First-principles data

DFT (LDA) predicts that a (110)-oriented cubic ZnS surface (7.6 Å slab) has an electron affinity of 3.95 eV. As measured, the (110) surface of ZnS (F-43m) has an electron affinity of 3.8 eV ((110) face, photoemission ionisation energy minus band gap).

DFT-PBEsol predicts that a (001) film of Co (about 9 Å thick, with Cu for the outermost Co) has a net moment of 0.95 μB per atom.

MS2 predicts that a (11-20)-oriented GaAlNP surface (R3m) (7.1 Å slab) (remark: doubtful: it includes the strain energy of another functional's geometry) has a surface energy of 0.67 J/m².

PET-MAD-S 1.6 (machine-learned potential) predicts that a (100)-oriented orthorhombic perovskite LaGaO3 surface (11.0 Å slab) has a surface energy of 1.35 J/m².

DFT-PBEsol gives a neutral S vacancy in a sheet of ZrS2 (36-atom cell, S-rich) a defect formation energy of 2.83 eV.

SevenNet-l3i5 (machine-learned potential) gives Se (Pbam) (remark: doubtful: it relaxed to a cell whose proportions differ from the given one's by over 8%) a volume of 26.5 Å³ per atom. Experiment gives Se (P21/c) a volume of 30.28 Å³/atom (diffraction).

DFT-PBE gives double perovskite Cs2AgInBr6 (Fm-3m) an energy of formation of -1.29 eV per atom.

HSE06@PBE gives a (110)-oriented cubic InP surface (F-43m) (10.5 Å slab) an ionization potential of 5.58 eV. As measured, it has an ionisation energy of 5.69 eV ((110) face, photothreshold).

DFT-PBEsol predicts that a (010)-oriented WMn surface (Cmm2) (4.2 Å slab) has a density of states within about 0.2 eV of the Fermi level of 1.302 states/eV per atom, a spin polarisation near the Fermi level of 4.64 % and a largest spin moment on one atom of 2.330 μB.

HSE06@PBE gives a (11-20) film of YAlO3 (about 11 Å thick, with S for the outermost O) an ionization potential of 8.23 eV.

PBE+D3(BJ) predicts that a two-dimensional structure of ZrSnS4 (P2/m) (4 monolayers) has an electron affinity of 6.39 eV.

DFT-PBEsol predicts that Cs2Mg2Br3I3 (P-6m2) has a lattice constant a of 7.939 Å and a lattice constant c of 6.723 Å.

DFT-r2SCAN gives a (001)-oriented marcasite CrSb2 surface (7.8 Å slab) (remark: not the ground state) a net moment of 1.09 μB per atom.

RPBE predicts that a (0001)-oriented β-Si3N4 surface (P63/m) (5.8 Å slab) (remark: doubtful: it includes the strain energy of another functional's geometry) has a surface energy of 2.44 J/m². In experiments on Si3N4 (phase not stated), the mean surface energy is 1.8 J/m² (powder, clean, not oxidised).

r²SCAN0 predicts that the neutral P vacancy (V(P)) (site 1 of 5) in Ga2Al3P5 (Cm) (30-site supercell) (remark: doubtful: the run may have ended in a false, metastable or unconverged electronic or spin state) has a calculated widest gap near the Fermi level of 1.654 eV, a calculated gap between filled and empty levels of 0.000 eV, a net spin moment of the cell of 0.000 μB and a largest spin moment on one atom of 0.000 μB.

DFT-PBE gives SnGe2Te3 (Cm) an energy of formation of -0.15 eV per atom.

DFT-PBEsol predicts that ReFe3 (P63/mmc) has a density of states within about 0.4 eV of the Fermi level of 1.047 states/eV per atom.

DFT-PBE gives the (10-10) surface of CoCu (P-3m1) (6.5 Å film) (remark: doubtful: it includes the strain energy of another functional's geometry) a surface energy of 2.29 J/m².

DFT-HSE06 gives a (100)-oriented Ga2S3 surface (Imm2) (5.4 Å slab) an electron affinity of 3.81 eV.

revPBE predicts that L11 NiCu (R-3m) has a mean Fermi velocity of 3.574 10⁵ m/s.

PET-OMat-S+D3(BJ) (machine-learned potential) predicts that a Te atom occupying a Sb lattice site (Te(Sb)) in In3P2Sb (P3m1) (1 out of 4) has a substitution energy of -0.49 eV.

PW91 gives a (0001)-oriented hexagonal NbSi2 surface (8.8 Å slab) a work function of 4.01 eV. In the lab, NbSi2 (P6222) shows a work function of 4.18 eV (298 K).

DFT (LDA) gives RuCoNiSi6 (Imm2) a calculated band gap of 0.00 eV.

r²SCAN+rVV10 gives WSSe (R3m) a calculated band gap of 0.93 eV. Experiment gives WSSe (R3m) an optical gap of 1.84 eV (film, 1 layer, photoluminescence band centre).

DFT-PBEsol predicts that a (0001)-oriented MnFe2Ni9 surface (P-3m1) (18.2 Å slab) has a work function of 5.20 eV.

DFT-PBEsol predicts that Na5ReO6 (C2/m) (remark: doubtful) has a mean electron mass of 1.53 electron masses.

DFT-PBEsol gives ZnPb (P4/mmm) (remark: doubtful: the k-mesh, or the interpolation on it, may be too coarse) a volume of 22.7 Å³ per atom.

DFT-PBEsol predicts that a (001)-oriented rutile-type WO2 surface (4.0 Å slab) has a density of states within about 0.2 eV of the Fermi level of 0.283 states/eV per atom.

DFT (LDA) gives a neutral Ag-on-Al antisite in Li2AgAl (F-43m) (32-atom cell, from the pure elements) (remark: doubtful: it includes the strain energy of another functional's geometry) a defect formation energy of 0.37 eV.

DFT-PBE gives a (110)-oriented B2 PdCu surface (Pm-3m) (14.7 Å slab) a work function of 5.02 eV.

revPBE predicts that a film, in (110) orientation, of RuNi (approx. thickness: 9 Å, orientation: {100} (parent cubic basis), substitution: W for outermost Ru) has a density of states within about 0.2 eV of the Fermi level of 1.311 states/eV per atom.

DFT (LDA) gives a two-dimensional structure of orthorhombic CrI2 (2 monolayers) (remark: doubtful) a work function of 4.23 eV.